K2S3 (Cmc21): calculated and measured properties

Volume. Calculations give 27.24 Å³/atom with PET-MAD-S 1.6 (machine-learned potential), 26.28 Å³/atom with r2SCAN+D3(BJ), 26.23 Å³/atom with WC, 26.36 Å³/atom with HSEsol, 27.25 Å³/atom with r²SCAN, 28.47 Å³/atom with GGA-PBE, 26.24 Å³/atom with SevenNet-l3i5+D3(BJ) (machine-learned potential), 26.12 Å³/atom with PET-OMAD-S (machine-learned potential), 28.52 Å³/atom with SevenNet-l3i5 (machine-learned potential), 28.44 Å³/atom with PET-OMat-S (machine-learned potential), 26.8 Å³/atom with PBE+D4, 26.34 Å³/atom with r2SCAN+rVV10, 26.09 Å³/atom with GGA-PBEsol and 28.03 Å³/atom with HSE. Experiment gives 27.08 Å³/atom (diffraction).

Density. Calculations give 2.066 g/cm³ with HSE, 2.12 g/cm³ with r²SCAN, 2.03 g/cm³ with GGA-PBE, 2.219 g/cm³ with GGA-PBEsol, 2.2 g/cm³ with HSEsol and 2.2 g/cm³ with r2SCAN+rVV10. In the lab it is 2.12 g/cm³ (directly measured, not X-ray density) and 2.14 g/cm³.

Formation energy. Calculations give -0.972 eV/atom with r2SCAN+rVV10, -1.004 eV/atom with PET-MAD-S 1.6 (machine-learned potential), -0.86 eV/atom with HSE, -0.893 eV/atom with HSEsol, -0.84 eV/atom with PET-OMAD-S (machine-learned potential), -0.839 eV/atom with GGA-PBEsol, -0.955 eV/atom with r²SCAN and -0.809 eV/atom with GGA-PBE. Experiment gives -467 kJ/mol, or -0.969 eV per atom (formation enthalpy, at 298 K, from a table of recommended values), -474 kJ/mol, or -0.983 eV/atom (formation enthalpy, orthorhombic) and -467.3 kJ/mol, or -0.9687 eV/atom (formation enthalpy, powder, 298.15 K, National Bureau of Standards selected value from evaluated thermochemical measurements).